DFT results

## TaNb<sub>5</sub>Co<sub>10</sub>C<sub>4</sub> in P4/m, #83
GGA-PBE results
highest spin moment of any atom: 0.740 μB

## CuScCr<sub>2</sub>Se<sub>6</sub> in R3, #146, cell parameters taken from CuAlCr<sub>2</sub>Se<sub>6</sub>
HSE06 hybrid DFT results
highest spin moment of any atom: 3.100 μB

## NaMnO<sub>2</sub> in P-1, #2, under uniaxial strain of +1% in the [001] direction, other dimensions fixed
r2SCAN meta-GGA results
highest spin moment of any atom: 3.224 μB
expt.: unstrained NaMnO2 (P-1): ordered moment 2.92 μB (for Mn, neutron powder diffraction)

## GdNiSb in F-43m, #216
HSE06 hybrid DFT results
highest spin moment of any atom: 6.928 μB

## Cd<sub>2</sub>CoGe<sub>2</sub>O<sub>7</sub> in P-42<sub>1</sub>m, #113
PBE+U results
highest spin moment of any atom: 2.690 μB

## CaCu3Ti4O12 in Im-3
GGA-PBE results
highest spin moment of any atom: 0.558 μB
expt.: ordered moment 0.796 μB (for Cu, 2 K, four-circle neutron diffraction)

## NiClI, two-dimensional structure, isotropic in-plane strain of +1%
r2SCAN meta-GGA results
highest spin moment of any atom: 1.447 μB

## MoVS2Se2 in P3m1, +1.5% biaxial strain in the (0001) plane
PBE+D3(BJ) results
highest spin moment of any atom: 0.728 μB
energy relative to the unstrained structure: 5.343 meV/atom
direction-averaged in-plane stress σ<sub>ip</sub> (positive for tension): 3.236 GPa

## DyBi2O4Br in P4/mmm
rSCAN results
highest spin moment of any atom: 4.850 μB

## CsCuMnF<sub>5</sub> in Imma, #74
PBE+U results
highest spin moment of any atom: 4.590 μB

## Ba<sub>3</sub>Ru<sub>2</sub>SnO<sub>9</sub> in Cmmm, #65
HSEsol results
highest spin moment of any atom: 1.168 μB

## Sr<sub>4</sub>MnRe<sub>2</sub>O<sub>12</sub> in R3m, #160
r2SCAN meta-GGA results
highest spin moment of any atom: 4.200 μB

## CePdAs in P6<sub>3</sub>/mmc, #194
HSE03 results
highest spin moment of any atom: 0.995 μB

## NaBiV2O6 in P1
r2SCAN meta-GGA results
highest spin moment of any atom: 0.920 μB

## RbK2Ni2O4 in Cmcm
PBE+U results
highest spin moment of any atom: 1.020 μB

## Rb<sub>2</sub>FeSe<sub>2</sub>O<sub>6</sub> in R-3m, #166
r2SCAN meta-GGA results
highest spin moment of any atom: 3.660 μB

## Na<sub>2</sub>MnGeS<sub>4</sub> in I-42m, #121
DFT-LDA results
highest spin moment of any atom: 4.558 μB

## EuRh2As2 in I4/mmm
PW91 results
highest spin moment of any atom: 6.703 μB

## La2NiO4 in Fmmm
GGA-PBEsol results
highest spin moment of any atom: 1.157 μB
expt.: La2NiO4 (P42/ncm): ordered moment 1.7 μB (for Ni, roughly)

## trirutile Li2CrF6 in P42/mnm
r2SCAN meta-GGA results
highest spin moment of any atom: 1.980 μB

## Ti3Ni5P4 in Pm
GGA-PBE results
highest spin moment of any atom: 0.000 μB

## Rb2Ni3GeF12 in R-3m
r2SCAN meta-GGA results
highest spin moment of any atom: 1.760 μB

## rhombohedral perovskite LaCrO3
GGA-PBE results
remark: not the ground state
highest spin moment of any atom: 2.719 μB
total-energy difference E − E_Pm-3m: -63.58 meV/atom
expt.: LaCrO3 (Pnma): ordered moment 2.45 μB (for Cr, 4.2 K)

## Sc2MnS4 in Fd-3m, -1.6% uniaxial strain along [001]
GGA-PBE results
highest spin moment of any atom: 4.057 μB
energy relative to the unstrained structure: 0.908 meV/atom
σ (uniaxial, tension positive): -0.876 GPa
expt.: unstrained Sc2MnS4 (cubic spinel, Fd-3m): ordered moment 5.27 μB (single crystal, for Mn, 1.38 K, single-crystal neutron diffraction refinement)